According to hybrid DFT (HSE06), BeCr2S4 in Pnma has an atomic volume of 16.5 Å³ per atom. At the hybrid DFT (HSE06) level, orthorhombic SrCaSn in Pnma, no. 62 shows an atomic volume of 35.2 Å³ per atom. When it is measured, the volume is 35.12 Å³/atom (diffraction). At the DFT (PBE) level, Ca4TiN4 in P-1 (no spin) shows an atomic volume of 16.2 Å³ per atom. Experimentally, Ca4TiN4 (P-1) has a volume of 15.77 Å³/atom (diffraction). At the DFT (PBE) level, GdTiSi2 in Pmn21 shows an atomic volume of 18.4 Å³ per atom. At the DFT (r2SCAN) level, Nd2CuZn in Fm-3m shows an atomic volume of 23.9 Å³ per atom. According to DFT (PBE), hexagonal Sc5TiGa3 in P6322, no. 182 has an atomic volume of 19.8 Å³ per atom. According to DFT (r2SCAN), trigonal RuOs8Pd in P3m1, no. 156 (no spin) has an atomic volume of 14.1 Å³ per atom. According to DFT (r2SCAN), orthorhombic In4P2S3 in Imm2, no. 44 has an atomic volume of 26.9 Å³ per atom. At the DFT (r2SCAN) level, ScNi2Ge in Cmcm shows an atomic volume of 14.1 Å³ per atom. According to r²SCAN+rVV10, rhombohedral Na3YCl6 in R-3, no. 148 has an atomic volume of 25.9 Å³ per atom. Experiment gives Na3YCl6 (P21/c) a volume of 25.23 Å³/atom (293 K, diffraction). At the DFT (PBE) level, orthorhombic Cs2CuVSe4 in Fddd, no. 70 shows an atomic volume of 33.8 Å³ per atom. At the DFT (r2SCAN) level, orthorhombic YAuBi in Pnma, no. 62 shows an atomic volume of 25.8 Å³ per atom. According to r²SCAN+rVV10, monoclinic Ta3SBr7 in Cm, no. 8 has an atomic volume of 25.0 Å³ per atom. At the DFT (r2SCAN) level, NaSi2BO6 in I-4 shows an atomic volume of 12.0 Å³ per atom. At the DFT (r2SCAN) level, monoclinic YbHfTa3Ge4 in P21, no. 4 shows an atomic volume of 17.7 Å³ per atom. According to hybrid DFT (HSE06), HfO(OH)Cl in C2/m has an atomic volume of 14.5 Å³ per atom. According to hybrid DFT (HSE06), α-Sr3(PO4)2 in R-3m, no. 166 has an atomic volume of 12.9 Å³ per atom. Experiment gives it a volume of 12.69 Å³/atom (diffraction). According to r²SCAN+rVV10, rhombohedral NaTlO2 in R-3m, no. 166 has an atomic volume of 13.2 Å³ per atom. At the DFT (r2SCAN) level, tetragonal Rh3IrAl4 in P4/mmm, no. 123 shows an atomic volume of 13.2 Å³ per atom. According to DFT (r2SCAN), orthorhombic CaPd3Ga2 in Imma, no. 74 (no spin) has an atomic volume of 17.7 Å³ per atom. According to DFT (r2SCAN), monoclinic CuNiO2 in C2, no. 5 has an atomic volume of 9.4 Å³ per atom. At the DFT (r2SCAN) level, Nb5AuBeGe in Fmmm shows an atomic volume of 16.4 Å³ per atom. At the DFT (r2SCAN) level, hexagonal Hf6NiAl2 in P-62m, no. 189 shows an atomic volume of 19.5 Å³ per atom. At the DFT (r2SCAN) level, orthorhombic CaFe2S4 in Pmna, no. 53 shows an atomic volume of 23.6 Å³ per atom.